Calculated properties

With r²SCAN+rVV10, we obtain for KNaV2N4 (P4/nmm) a theoretical density of 3.40 g/cm3, a decomposition energy ΔE_d (compound minus competing phases) of 20 meV per atom and a crystal binding energy relative to isolated atoms of 4.83 eV/atom.

With r²SCAN+U, we obtain for Fe4F13 (P-4m2) an enthalpy of formation of -2.5 eV/atom.

With r2SCAN, we obtain for Hf3TaO7N (P1) a theoretical density of 10.26 g/cm3, a decomposition energy ΔE_d (compound minus competing phases) of 43 meV per atom and a crystal binding energy relative to isolated atoms of 7.66 eV/atom.

Calculations on ReH3CO3 (Pmn21) with r²SCAN+rVV10 yield a volume per atom of 12 Å³/atom.

With PBE, we obtain for K2SO4 (potassium sulfate) (Cmcm) a net magnetic moment μ of 0.0 μB/atom.

With PBE, we obtain for TiZnSb (P4/nmm) an enthalpy of formation of -0.2 eV/atom.

With r²SCAN+rVV10, we obtain for VN4Br2 (I4/mmm) a theoretical density of 3.45 g/cm3, a decomposition energy ΔE_d (compound minus competing phases) of 98 meV per atom and a crystal binding energy relative to isolated atoms of 4.38 eV/atom.

Calculations on NiSeS (Pc) with r²SCAN+rVV10 yield a volume per atom of 18 Å³/atom.

Calculations on LaAlS3 (Cmcm) (NSP calculation) with PBE yield a computed direct band gap of 1.51 eV.

With r2SCAN, we obtain for LaEuSi4 (I-4m2) a net magnetic moment μ of 1.2 μB/atom.

With r2SCAN, we obtain for LiMnCrCl6 (R3) a volume per atom of 21 Å³/atom.

With r2SCAN, we obtain for YOsP (Pnma) a bulk modulus B of 162 GPa.

Calculations on CsAgCl2 (I-4m2) with r2SCAN yield an ion-clamped dielectric constant (r²SCAN) of 3.03.

With r2SCAN, we obtain for CoF3 (R-3c) a volume per atom of 12 Å³/atom. Measurements on CoF3 (R-3c) find a volume of 12.09 Å³/atom (diffraction).

With r2SCAN, we obtain for TiCoAuAl (F-43m) a net magnetic moment μ of 0.0 μB/atom.

With r2SCAN, we obtain for Cs2Ti2Sb2O (C2/m) a volume per atom of 32 Å³/atom.

With r2SCAN, we obtain for FeO2 (iron dioxide) (P-31m) a maximum local magnetic moment of 3.78 μB, a J_s of 0.00 T, a magnitude of the spin polarisation P at the Fermi energy of 87 % and an energy of the lowest non-ferromagnetic order relative to the ferromagnetic state of -54 meV per magnetic atom.

With r²SCAN+rVV10, we obtain for Cs4Au6S5 (P31m) a net magnetic moment μ of 0.0 μB/atom.

Calculations on BiPtI (P42/mmc) with r²SCAN+rVV10 yield a G-modulus of 13 GPa and a Young's modulus E of 34 GPa.

Calculations on AuTeCl7 (P-1) with r²SCAN+D4 yield a volume per atom of 29 Å³/atom. Experimentally, it has a volume of 28.47 Å³/atom (diffraction).

With HSE06, we obtain for Ca2HfTiO6 (P21/c) a computed electronic band gap of 4.6 eV.

Calculations on Ag2HfCl6 (P-31c) with r²SCAN+rVV10 yield an enthalpy of formation of -1.5 eV/atom.

With PBE, we obtain for Hf2Zr2Al3 (P6/mmm) an enthalpy of formation of -0.4 eV/atom.

With r2SCAN, we obtain for ZrNi4P2 (P42/mnm) a net magnetic moment μ of 0.0 μB/atom.